r2SCAN+D3(BJ) gives HgNa2Te2 in I4/mmm a calculated band gap of 1.20 eV.

HSE gives BrCl5Cs2Po in I4mm (biaxial ε_∥ = +2%, (100) plane) a calculated band gap of 3.95 eV.

DD-r2SCANH+SOC gives F4La4SSe3 in Fmm2 a calculated band gap of 2.67 eV. Experiment gives LaFS0.25Se0.75 (alloy, P4/nmm) a band gap of 2.28 eV (diffuse reflectance).

AM05 gives Ta2O5 in Pmmn (-1% biaxial strain in the (001) plane) a calculated band gap of 2.49 eV. In experiments on unstrained Ta2O5 (phase not stated), the band gap is 3.9 eV.

WC predicts that PdSnZr in F-43m has a calculated band gap of 0.56 eV.

GAM predicts that CuMoRhW in Pmmm has a calculated band gap of 0.00 eV.

HISS predicts that Ti6NbMo2Ni3 in Cmmm has a calculated band gap of 0.00 eV.

TASK predicts that Si3Sn in P3m1 ((0001) in-plane biaxial strain of +1.5%, no out-of-plane cell relaxation) has a calculated band gap of 0.59 eV.

HSE predicts that rubidium azide (RbN3) in R-3m has a calculated band gap of 5.13 eV.

HSEsol predicts that Ca4PdZn in P4/mmm has a calculated band gap of 0.00 eV.

GW (G₀W₀@r2SCAN) gives K5PS in P4/mmm a calculated band gap of 1.68 eV.

DSH gives I2Se2Zr in C2/m a calculated band gap of 2.50 eV.

HSE gives ClNaPbSe in R3m a calculated band gap of 2.61 eV.

HISS predicts that CP2Zn in R-3m has a calculated band gap of 0.00 eV.

HSE gives C2Ge5Sn in Cmm2 (pressure: 6 GPa) a calculated band gap of 0.00 eV.

r2SCAN+D3(BJ) predicts that BaBiFMg in P4/nmm ((001) in-plane biaxial strain of +2%, no out-of-plane cell relaxation) has a calculated band gap of 1.37 eV. As measured, unstrained BaBiFMg (LaOAgS-type (1111) tetragonal, P4/nmm) has a band gap of 0.9 eV (powder, diffuse reflectance).